Calculated properties

RPBE run on Ga₄Pb₄GeS₁₂ (space group P4̄2₁c) finished: formation energy = -0.57 eV/atom
OFR2 run on cubic Laves phase Pt₂Pr finished: formation energy = -1.07 eV/atom
vdW-DF3-opt2 run on CsCl-type RuHf finished: formation energy = -0.79 eV/atom; vs measured: formation enthalpy -183.6 kJ/mol (calorimetry)
revPBE run on tricalcium tungstate (space group P2₁/c) finished: formation energy = -2.65 eV/atom; vs measured: formation enthalpy -2930 kJ/mol (298 K, thermochemical tables)
vdW-DF3-opt2 run on chalcopyrite cadmium silicon arsenide (space group I4̄2d) finished: formation energy = -0.10 eV/atom; vs measured: formation enthalpy -74.5 kJ/mol, or -0.193 eV/atom
SCAN run on CuSe₃Br (space group Pmna) finished: formation energy = -0.18 eV/atom
HSEsol run on 1T-vanadium diselenide finished: formation energy = -0.89 eV/atom
BEEF-vdW run on CdTmCsTe₃ (space group Cmcm) finished: formation energy = -1.08 eV/atom